Task: estimate the PBEsol+DMFT result for NiNbHf (Ima2) (in the TaNbNi lattice).
Answer: largest local d moment surviving at long times in the paramagnet 0.144 Bohr magnetons, maximum short-time (τ = 0) d-shell moment 1.757 Bohr magnetons and QP mass enhancement 1.107

Task: estimate the GGA-PBEsol result for CoSrS2O8 (C2/m).
Answer: frequency of the lowest Γ-point optical mode (negative values denote imaginary frequencies) -54.04 cm^-1

Q: What does HISS give for Cu2Cd2Ca3As4 (P-3m1) (under biaxial strain of -1.5% in the (11-20) plane)?
A: The calculated energy band gap is 1.12 eV.

Task: estimate the r²SCAN result for SnGaKS4 (I-4) (under biaxial strain of -0.75% in the (001) plane).
Answer: strain-induced change in total energy 0.437 meV atom⁻¹ and average in-plane stress (tensile positive) -0.327 GPa

Q: What does GW (G0W0 from HSE06) give for H2HgF4 (C2/m) (at 1.5 gigapascals)?
A: The calculated energy band gap is 6.22 eV.

Task: estimate the GGA-PBEsol result for Mn5Ni (P-62m).
Answer: elastic tensor component C33 567.4 GPa, elastic tensor component C44 134.0 GPa, VRH Poisson's ratio 0.310, longitudinal acoustic velocity (polycrystalline average) 7.305 km s⁻¹, transverse sound velocity v_t of the polycrystalline aggregate 3.835 km s⁻¹ and θ_D from elastic constants 587.6 K

Task: estimate the SevenNet-0 (machine-learned potential) result for hexagonal Y2O3 (P-3m1).
Answer: frequency of the lowest Γ-point optical mode (negative values denote imaginary frequencies) 124.4 cm^-1

Q: What does G0W0+BSE give for BiPO4 (Cmcm)?
A: The binding energy E_b of the lowest-energy direct exciton is 0.684 eV, the lowest bright exciton energy is 4.892 eV and the refractive index at 589 nm including excitonic effects is 2.122.

Task: estimate the r²SCAN result for ZnHg6S2Se5 (R3m).
Answer: D_calc 7.449 g/cm³, mean nearest-neighbour distance 2.578 Å, a 4.260 Å, lattice constant c 73.53 Å and average Hg-site bond length (4 nearest neighbors) 2.632 Å

Task: estimate the r²SCAN result for BiSb3O2Se4 (Cm).
Answer: average distance from Bi to the nearest atom 2.291 Å and average distance from Sb to the nearest atom 2.176 Å

Task: estimate the GGA-PBEsol result for Pb2Ba2P2O (I4/mmm).
Answer: ΔH_f -0.85 eV atom⁻¹

Q: What does GGA-PBEsol give for YLaSbN2 (I4mm) (remark: without LO-TO splitting)?
A: The highest optical phonon frequency at Γ is 476 cm^-1.

Q: What does PET-OMAD-S (machine-learned potential) give for WNbTa4 (Amm2)?
A: The cell volume per atom is 17.3 Å^3/atom.

Task: estimate the PET-OMAD-S (machine-learned potential) result for Sc2InAlN4 (R-3m) (remark: without LO-TO splitting).
Answer: highest optical phonon frequency at Γ 666 cm^-1

Q: What does r²SCAN give for Mg2GeO4 (Cmc21)?
A: The D_calc is 4.689 g/cm³, the mean nearest-neighbour distance is 1.925 Å, the a is 2.858 Å, the cell length b is 9.587 Å, the lattice constant c is 9.578 Å and the average Ge-site bond length (6 nearest neighbors) is 1.919 Å.
Experimentally, Mg2GeO4 (orthorhombic, Pnma) has a density of 4.02 g/cm³.

Q: What does evGW0@r2SCAN give for ordered In0.2Al0.8N (I-4)?
A: The calculated lowest direct band-gap energy E_dir is 4.548 eV.
As measured, In0.2Al0.8N (alloy, P63mc) has a band gap of 4.24 eV (film, along c, 300 K, spectroscopic ellipsometry).

Q: What does GGA-PBEsol give for Sn4GaZnRh6 (P6/mmm)?
A: The D_calc is 9.189 g/cm³, the mean nearest-neighbour distance is 2.674 Å, the a is 5.462 Å, the lattice constant c is 8.586 Å and the average Rh-site bond length (10 nearest neighbors) is 2.704 Å.

Task: estimate the r²SCAN result for ZnLiZrSc (P4mm).
Answer: D_calc 4.474 g/cm³, mean nearest-neighbour distance 2.889 Å, a 3.290 Å, lattice constant c 7.150 Å and average Li-site bond length (14 nearest neighbors) 3.168 Å

Q: What does LDA give for RhAgRb2H6 (P-3m1)?
A: The directional harmonic mean hole mass ⟨1/m_h*⟩⁻¹ is 1.172 mₑ.

Task: estimate the HSE result for VRbCl6 (F-43m).
Answer: ΔH_f -1.31 eV atom⁻¹

Q: What does HSE give for ε-Mn4N (under uniaxial strain of +0.5% in the [001] direction)?
A: The calculated energy band gap is 0.00 eV.

Q: What does r²SCAN give for GaZnN2 (P-4m2)?
A: The D_calc is 5.862 g/cm³, the mean nearest-neighbour distance is 1.944 Å, the mean separation ⟨d⟩ between zinc and its 4 closest neighbors is 1.991 Å and the mean separation ⟨d⟩ between gallium and its 4 closest neighbors is 1.929 Å.

Q: What does GGA-PBEsol give for GaSc2P (Cmcm) (under biaxial strain of -0.5% in the (001) plane)?
A: The cell volume per atom is 18.6 Å^3/atom.

Q: What does GGA-PBEsol give for MgTl2SiTe4 (I-42m)?
A: The calculated energy band gap is 0.41 eV.